formula & symmetry & case & theory & remark & result & experiment \\
\hline
TaGe$_{2}$ & Fddd, no. 70 & - & HSE & - & volume 16.1 Å³/atom & TaGe2 (P6222): volume 15.79 Å³/atom (diffraction) \\
Ge$_{3}$Si & P3m1, no. 156 & - & HSE12+SOC & - & computed smallest direct gap 0.874 eV & - \\
Pd4AuIn & C2/m & - & HSE & - & volume 16.1 Å³/atom & - \\
Mg$_{2}$ScAl$_{3}$O$_{8}$ & R$\bar{3}$m, no. 166 & - & HSE & doubtful: it includes the strain energy of another functional's geometry & energy of mixing from MgAl2O4 and MgSc2O4 in the Fd-3m structure 39.52 meV/atom & - \\
Cu$_{2}$CdPbSTe$_{3}$ & Cm, no. 8 & - & rSCAN & doubtful: it includes the strain energy of another functional's geometry & formation energy -0.27 eV/atom & - \\
MgY$_{3}$S & Pm$\bar{3}$m, no. 221 & - & DFT-LDA & - & formation energy -0.83 eV/atom & - \\
BaZnH2O2At2 & Cm & - & rMGGAC & - & computed band gap 3.20 eV & - \\
Cu$_{2}$GaBTe$_{2}$Se$_{2}$ & C2, no. 5 & - & DFT-LDA & - & volume 21.1 Å³/atom & - \\
TiSnTe$_{4}$ & P3m1, no. 156 & same cell size and shape as ZrSnTe$_{4}$ & vdW-DF3-opt1 & - & density of states within about 0.2 eV of the Fermi level 0.609 states/eV per atom & - \\
MgPbSn$_{2}$Te$_{4}$ & P2/m, no. 10 & - & SCAN & - & volume 31.3 Å³/atom & - \\
KBiF4 & P4/mmm, tetragonal & - & SevenNet-l3i5 (machine-learned potential) & - & shear modulus (Hill average) 26.12 GPa; Young's modulus (Hill average) 67.33 GPa; elastic constant C11 114.3 GPa; elastic constant C12 40.61 GPa; elastic constant C13 25.16 GPa; elastic constant C33 79.41 GPa & - \\
In$_{5}$AsSb$_{4}$ & R3m, no. 160 & - & DFT-LDA & - & formation energy -0.12 eV/atom & - \\
K$_{3}$NaCu$_{2}$As$_{2}$ & Pm, no. 6 & - & HSE & - & density 3.224 g/cm³; mean distance to the nearest neighbour 2.812 Å; lattice constant a 6.133 Å; lattice constant b 5.703 Å; lattice constant c 6.336 Å; β of the conventional cell 104.2 ° & - \\
Al$_{2}$BNP$_{2}$ & Cm, no. 8 & - & GGA-PBEsol & without LO-TO splitting & highest zone-center phonon frequency 867 cm-1 & - \\
MgCdSeS & P1, no. 1 & - & r²SCAN & - & density 4.119 g/cm³; mean distance to the nearest neighbour 2.509 Å; lattice constant a 4.002 Å; lattice constant b 6.455 Å; lattice constant c 7.968 Å; mean distance from S to its 4 nearest neighbours 2.508 Å & - \\
CaHfAu$_{2}$ & P4/mmm, no. 123 & - & r²SCAN & - & density of states within about 0.2 eV of the Fermi level 0.654 states/eV per atom; mean Fermi velocity 4.455 10⁵ m/s; Drude plasma energy (mean over directions) 4.770 eV; Drude plasma energy (in the basal plane) 5.463 eV; Drude plasma energy (along c) 2.929 eV; resistivity times mean free path, ρλ (mean over directions) 13.31 10⁻¹⁶ Ω m² & - \\
YVOSe$_{2}$ & C2/m, no. 12 & at a pressure of 5 GPa & r2SCAN+D3(BJ) & - & density of states within about 0.2 eV of the Fermi level 0.106 states/eV per atom; spin polarisation near the Fermi level 82.39 %; largest spin moment on one atom 1.889 μB & - \\
CoSn$_{2}$ & Fm$\bar{3}$m, no. 225 & -0.5% isotropic strain within the (001) plane & HSE & - & computed band gap 0.00 eV & - \\
AgInSnTe$_{2}$Se$_{2}$ & P1, no. 1 & - & SCAN+rVV10 & - & mean electron effective mass 0.10 m_e & - \\
Rb$_{3}$AgI$_{2}$ & Immm, no. 71 & - & DFT-LDA & doubtful & mean electron effective mass 0.63 m_e & - \\
SrAg$_{5}$ & F$\bar{4}$3m, no. 216 & at a pressure of 1 GPa & DFT-LDA & - & lowest optical phonon at the zone centre (negative if imaginary) 59.70 cm⁻¹ & - \\
Na$_{3}$H$_{2}$At & I4/mmm, no. 139 & (001) in-plane biaxial strain of +2%, no out-of-plane cell relaxation & r2SCAN+rVV10 & - & energy relative to the unstrained cell 3.521 meV/atom; mean in-plane stress, positive in tension 1.238 GPa & - \\
Al$_{2}$B$_{3}$N$_{5}$ & Imm2, no. 44 & at a pressure of 9 GPa & r²SCAN & - & lowest optical phonon at the zone centre (negative if imaginary) 257.0 cm⁻¹; mean lattice thermal conductivity at 300 K 124.2 W/(m K); mean lattice thermal conductivity at 300 K with a single isotope of each element 129.5 W/(m K) & - \\
BeHgZnSe$_{3}$ & Imm2, no. 44 & - & MS0 & - & hole mass (harmonic mean over directions) 0.251 m_e & - \\
Sr2SeF2 & I4/mmm & - & r²SCAN & doubtful: two programs disagree under PBEsol & formation energy -3.46 eV/atom & - \\
L21 NbRu$_{2}$Al & - & uniaxial strain ∥ [111]: +1% & GGA-PBEsol & - & computed band gap 0.00 eV & - \\
anti-ReO3 Cu$_{3}$N & - & +0.8% isotropic strain within the (110) plane & HSE & - & lowest optical phonon at the zone centre (negative if imaginary) 103.8 cm⁻¹ & - \\
Al$_{2}$TeS$_{2}$ & Cc, no. 9 & - & PET-OMat-S (machine-learned potential) & - & formation energy -0.80 eV/atom & - \\
HfGeSe$_{4}$ & I4$_{1}$/a, no. 88 & - & GGA-PBEsol & - & volume 22.3 Å³/atom & - \\
HfNi$_{2}$Si$_{2}$ & I4/mmm, no. 139 & uniaxial strain ∥ [001]: -1% & r²SCAN & - & density of states within about 0.2 eV of the Fermi level 0.477 states/eV per atom; Drude plasma energy (mean over directions) 5.547 eV; Drude plasma energy (in the basal plane) 4.861 eV; Drude plasma energy (along c) 6.713 eV; resistivity times mean free path, ρλ (mean over directions) 9.640 10⁻¹⁶ Ω m²; resistivity times mean free path, ρλ (in the basal plane) 11.66 10⁻¹⁶ Ω m² & - \\
In$_{3}$Al$_{2}$P$_{3}$Sb$_{2}$ & R3m, no. 160 & +2.25% shear deformation between [11$\bar{2}$0] and [0001] & r²SCAN & - & mean distance to the nearest neighbour 2.535 Å; shortest distance from Sb to its first shell of neighbours 2.623 Å; longest distance from Sb to its first shell of neighbours 2.815 Å & - \\
V$_{2}$Sn & I4/mmm, no. 139 & -2% isotropic strain within the (100) plane & GGA-PBEsol & - & lowest optical phonon at the zone centre (negative if imaginary) 187.0 cm⁻¹ & - \\